| formula | symmetry | experiment | functional | remark | result |
|---|---|---|---|---|---|
| monoclinic KLuW2O8 | - | - | r²SCAN0 | without LO-TO splitting | highest-frequency Γ mode without LO–TO splitting 987 1/cm |
| CaB6 | Pm-3m | Young's modulus = 451.11 GPa (293 K) | BLYP | - | G_iso 84.5 GPa; effective isotropic Young modulus Y 212 GPa; isotropic Poisson's ratio 0.255; second-order elastic constant C11 418 GPa; second-order elastic constant C12 7.4 GPa; second-order elastic constant C13 7.4 GPa |
| gamma-CuI | F-43m | highest zone-centre phonon = 126 cm⁻¹ (300 K, inelastic neutron scattering) | r²SCAN+D4 | without LO-TO splitting | highest-frequency Γ mode without LO–TO splitting 136 1/cm |
| RbPSe6 | Pca21 | volume = 28.92 Å³/atom (293 K, diffraction) | revPBE | it relaxed far from the starting structure | volume 45 Å^3/atom |
| MgB4 | Pnma | - | MS2 | - | calculated VBM–CBM gap 0.4 eV |
| LaAuSb2 | P4/nmm | volume = 25.66 Å³/atom (diffraction) | AM05 | - | volume 25 Å^3/atom |
| BiCu3O2(SeO3)2Cl | Pmmn | - | r²SCANh | - | total magnetic moment per atom 0.2 μ_B/atom |
| spinel LiTi2O4 | - | Debye temperature = 685 K (spinel, 10 K, calorimetric, specific heat T^3 term) | revPBE+D3 | - | longitudinal sound velocity 7.72 km s⁻¹; transverse sound velocity 4.17 km s⁻¹; characteristic Debye temperature Θ 631 K |
| cubic perovskite BaTiO3 | - | volume = 12.89 Å³/atom (diffraction) | MACE-MPA-0 (a learned potential that was trained on PBE), at its own relaxed structure and not DFT's | - | volume 13 Å^3/atom |
| YNi2B2C | I4/mmm | C33 = 261 GPa (single crystal, 300 K, resonant ultrasound spectroscopy), C44 = 64.4 GPa (single crystal, 300 K, resonant ultrasound spectroscopy), C66 = 140 GPa (77 K, ultrasonic phase method) | revPBE | - | second-order elastic constant C33 260 GPa; second-order elastic constant C44 59.5 GPa; second-order elastic constant C66 122 GPa |
| CsCuS6 | P-1 | - | PBEsol | - | E_form -0.4 eV per atom |
| A15 Cr3Si | - | formation enthalpy = -33.7 kcal/mol, or -0.365 eV/atom (298 K) | PBEsol | - | E_form -0.4 eV per atom |